Simulation summary

Task: estimate the rev-vdW-DF2 result for 1T-TaTe2 [P-3m1].
Answer: mean atomic volume 27 Å^3/atom
Measurements on TaTe2 (C2/m) find a volume of 26.32 Å³/atom (diffraction).

Q: What does r²SCAN give for BaSrCo4P8 [P4/mmm] (biaxially strained by +3% in the (001) plane)?
A: The average DOS within approximately ±0.4 eV of the Fermi level is 0.518 states/eV per atom and the average in-plane stress (tensile positive) is 6.005 GPa.

Task: estimate the PET-OMAD-S+D3(BJ) (machine-learned potential) result for Li2HgGeTe2S2 [C2].
Answer: E_form -0.6 eV atom⁻¹

Q: What does rev-vdW-DF2 give for NbWMoTe6 [P3m1]?
A: The mean atomic volume is 27 Å^3/atom.

Q: What does HSE12s give for Au3Cu [Imm2]?
A: The average DOS within approximately ±0.2 eV of the Fermi level is 0.242 states/eV per atom and the avg. Fermi velocity v_F is 11.99 10⁵ m/s.

Task: estimate the LDA result for Te [R-3] (remark: doubtful: it relaxed to a cell whose proportions differ from the given one's by over 8%).
Answer: mean atomic volume 32 Å^3/atom
Experimentally, Te (P3221) has a volume of 33.77 Å³/atom (diffraction).

Task: estimate the HSE06 result for Y3GaO [Pm-3m] (remark: doubtful: it includes the strain energy of another functional's geometry).
Answer: E_form -1.5 eV atom⁻¹

Task: estimate the LDA result for ordered SnS0.5Se0.5 [R3m].
Answer: mean atomic volume 25 Å^3/atom

Task: estimate the LDA result for Mg2Ir3Ga [R-3m] (on the lattice of Mg2Co3Ga).
Answer: average DOS within approximately ±0.2 eV of the Fermi level 1.043 states/eV per atom

Q: What does PBEsol give for FeGaO3 [P63/mmc] (udud magnetic order)?
A: The magnetic moment is 0.0 μ_B/atom.
In experiments on FeGaO3 (orthorhombic Pc2_1n, Pna21), the saturation moment per atom is 0.09 μB (ceramic, 5 K, vibrating sample magnetometry).

Q: What does PET-MAD-S 1.6 (machine-learned potential) give for HfMoN2 [P-6m2] (-2.25% biaxial strain in the (10-10) plane, other dimensions held)?
A: The energy difference ΔE with respect to the unstrained lattice is 24.67 meV atom⁻¹ and the average in-plane stress (tensile positive) is -16.88 GPa.

Task: estimate the MACE-MPA-0 (machine-learned potential) result for Ti2Cd [P63/mmc].
Answer: bulk modulus K 107 GPa